Computed values

La2O3 in R-3c by r2SCAN+D4 => average volume per atom 17 A^3/atom; vs experimental value: La2O3 (Ia-3): volume = 18.62 Å³/atom (diffraction)
(11-20) NaLi₂LaP₂ surface in P-3m1, 10.7 Å film by LDA (VWN) (remark: doubtful: it includes the strain energy of another functional's geometry) => surface energy γ 1.0 J/m2
(10-10) MnAl₅ surface in P-62m, 4.0 Å film by DFT (r2SCAN) => total magnetic moment per atom 0.6 μ_B/atom
(10-11) Ba₂SeH₂ surface in P-3m1, 13.9 Å film by hybrid DFT (HSE06) => surface energy γ 0.7 J/m2
La₃AlO in Cmcm, yttrium substitutional on lanthanum (15-fold site), 1 in 18 by TM => near-Fermi-level density of states (DOS, window half-width ≈ 0.4 eV) 0.835 states/eV per atom
ordered Cd₀.₄Zn₀.₆S₀.₂Se₀.₈ in C2, magnesium substitutional on zinc (next to 1 S and 3 Se), 1 in 9 by DFT (PBEsol) => substitutional energy -1.1 eV
ZnPb₃Se₄ in Pm-3m by DFT (r2SCAN) (remark: doubtful: the cell and its end members may not have kept one structure) => excess enthalpy over a mechanical mixture of Fm-3m PbSe and Fm-3m ZnSe 122.1 meV atom⁻¹
Chevrel phase CaMo₆S₈ by DFT (PBEsol) => near-Fermi-level density of states (DOS, window half-width ≈ 0.4 eV) 0.517 states/eV per atom
Cd5S3Te2 in Imm2 by r2SCAN+D3(BJ)-ATM => formation energy from the elements -0.7 eV/atom
(111) Ti₆CSb₂ surface in Fm-3m, 4.8 Å film by hybrid DFT (HSE06) (remark: doubtful) => calculated band gap 0.3 eV
Sr₂NbO₄ in I4/mmm, zirconium substitutional on niobium, 1 in 5 by DFT (r2SCAN) => substitutional energy -2.3 eV
VCo2Ga in Fm-3m, (110) surface, 4.0 Å film by DFT (LDA) => near-Fermi-level density of states (DOS, window half-width ≈ 0.2 eV) 1.238 states/eV per atom, largest single-site spin moment (m_max) 0.000 μB